ZnMnIn<sub>2</sub>F<sub>6</sub> in No. 225, -2% uniaxial strain parallel to [110] by PBEsol+DMFT => largest screened d-shell local moment in the paramagnetic phase 4.903 μB, instantaneous d-shell moment (maximum over sites) 4.913 μB
BaEuIrZn6 in P3m1 by r²SCAN => atomic volume 20.2 A^3/atom
PdSc<sub>2</sub>Sb<sub>3</sub> in No. 115, +1.5% (001) biaxial strain by SevenNet-l3i5 (machine-learned potential) (remark: doubtful: it relaxed to a cell whose proportions differ from the given one's by over 8%) => atomic volume 22.8 A^3/atom
In<sub>2</sub>Co in No. 70, +1.5% uniaxial strain parallel to [001] by r²SCAN => cell length a 5.136 Å, b lattice parameter 9.468 Å, lattice parameter c 17.95 Å, volumetric mass density 8.782 g/cm³, average nearest-neighbour interatomic distance 2.659 Å, shortest Co nearest-neighbour distance 2.651 Å [lab value: In2Co (Fddd): a = 5.282, b = 9.402, c = 17.846 Å (diffraction, on the paper's own axes); unstrained In2Co (CuMg2 type, Fddd): density 8.68 g/cm³]
gray As in R-3m, +1% uniaxial strain along [1-100] by LDA => E(ε) − E(0) 0.435 meV/atom, uniaxial stress σ (positive in tension) 0.893 GPa
MgNSe<sub>3</sub> in No. 148 by rev-vdW-DF2 => atomic volume 20.3 A^3/atom
AuBa<sub>2</sub>P in No. 160 by PET-OMat-S (machine-learned potential) => VRH shear modulus G 12.45 GPa, Hill-averaged Young's modulus 32.00 GPa, elastic modulus C<sub>11</sub> 45.85 GPa, elastic modulus C<sub>12</sub> 20.91 GPa, elastic modulus C<sub>13</sub> 13.93 GPa, elastic modulus C<sub>33</sub> 37.04 GPa
PtSn<sub>2</sub>VSe<sub>8</sub> in No. 156, +1.6% uniaxial strain parallel to [0001] by r2SCAN+rVV10 => atomic volume 23.9 A^3/atom
Zr3Zn4Si2 in P-62m by r²SCAN => density of states N(E) averaged over approximately E<sub>F</sub> ± 0.2 eV 0.641 states/eV per atom, VRH shear modulus G 47.59 GPa, Hill-averaged Young's modulus 126.8 GPa, elastic modulus C<sub>11</sub> 153.2 GPa, elastic modulus C<sub>12</sub> 100.5 GPa, elastic modulus C<sub>13</sub> 113.6 GPa
Ca2Bi2O7 in C2/m by r²SCAN => median photon energy of the optical transitions 5.876 eV
SnAuLuS<sub>3</sub> in No. 63 by PET-OMat-S (machine-learned potential) => atomic volume 24.2 A^3/atom
LaRu2GeSi in I4mm by r²SCAN => atomic volume 18.3 A^3/atom
Pb<sub>3</sub>S<sub>2</sub>Te in No. 15 by optPBE-vdW => hole conductivity effective mass (directional harmonic mean) 0.165 m₀
BaRuO<sub>3</sub> (barium ruthenate) in No. 186, +1.5% (10-10) biaxial strain by PBEsol => density of states N(E) averaged over approximately E<sub>F</sub> ± 0.2 eV 0.651 states/eV per atom, E(ε) − E(0) 3.255 meV/atom, mean in-plane stress σ<sub>∥</sub> (positive = tensile) 2.737 GPa
Zr3NiGe2Si2 in Pmm2, at 20 GPa by r²SCAN => largest Ni–ligand distance in the first coordination shell 2.434 Å, volumetric change -11.82 %
Cr<sub>2</sub>N (dichromium nitride) in No. 141 by r²SCAN => atomic volume 9.3 A^3/atom [lab value: Cr2N (P-31m): volume 9.97 Å³/atom (diffraction)]
Au6CdBi in Pmm2 by PBEsol => elastic Debye temperature θ<sub>D</sub> 136.6 K
ZrTaSn2S8 in P2/m, -1.2% biaxial strain in the (100) plane by HSE06+D3(BJ) => density of states N(E) averaged over approximately E<sub>F</sub> ± 0.4 eV 0.110 states/eV per atom
Al<sub>3</sub>B<sub>5</sub>P<sub>5</sub>As<sub>3</sub> in No. 156 by mBEEF => theoretical minimum direct band gap 0.640 eV
Ag<sub>3</sub>Co<sub>4</sub> in No. 166, -1.5% uniaxial strain parallel to [11-20] by PBEsol+DMFT => largest screened d-shell local moment in the paramagnetic phase 1.161 μB, instantaneous d-shell moment (maximum over sites) 1.740 μB, ratio of the quasiparticle effective mass to the band mass 3.251
Zn<sub>2</sub>HgMg<sub>3</sub>S<sub>6</sub> in No. 8 by PET-OMAD-S (machine-learned potential) => bulk modulus 62 GPa
NpRu2Ge2 in I4/mmm by LDA => atomic volume 16.8 A^3/atom
SnAgNi<sub>2</sub> in No. 40, at a pressure of 6 GPa by r2SCAN+rVV10 => theoretical band gap 0.00 eV
Al<sub>5</sub>Sb<sub>3</sub>Te<sub>3</sub> in No. 25, +1.5% (001) biaxial strain by r²SCAN => atomic volume 31.6 A^3/atom
C<sub>15</sub>H<sub>30</sub>InN<sub>3</sub>O<sub>3</sub>S<sub>3</sub> in No. 2, at a pressure of 1.5 GPa by r2SCAN+D3(BJ) (remark: doubtful) => electron effective mass m* 5.10 m₀
RhLiNa<sub>2</sub>H<sub>6</sub> in No. 164 by MACE-MPA-0 (machine-learned potential) => heat of formation -0.43 eV per atom
ordered MnSe<sub>0.5</sub>Te<sub>0.5</sub> in No. 59 by SevenNet-l3i5 (machine-learned potential) (remark: not the ground state) => bulk modulus 44 GPa
Sn<sub>2</sub>Mg<sub>4</sub>STe<sub>5</sub> in No. 156 by r²SCAN => heat of formation -0.77 eV per atom
CaV2O6 in P-31m by HSE06 => atomic volume 11.8 A^3/atom
Co<sub>3</sub>Ir<sub>3</sub>Nb<sub>2</sub> in No. 187 by r²SCAN => density of states N(E) averaged over approximately E<sub>F</sub> ± 0.2 eV 0.773 states/eV per atom, DOS spin polarization near E<sub>F</sub> -48.21 %, maximum local spin moment 1.396 μB
IrRu<sub>7</sub> in No. 123 by PBEsol => volumetric mass density 13.42 g/cm³, average nearest-neighbour interatomic distance 2.639 Å, cell length a 4.543 Å, lattice parameter c 5.395 Å, Ru-site bond distance averaged over the first neighbor shell 2.735 Å
Ga<sub>5</sub>H<sub>9</sub> in No. 107 by HSE06+D3 => volumetric mass density 2.444 g/cm³, average nearest-neighbour interatomic distance 1.596 Å, shortest Ga nearest-neighbour distance 1.521 Å, largest Ga–ligand distance in the first coordination shell 1.530 Å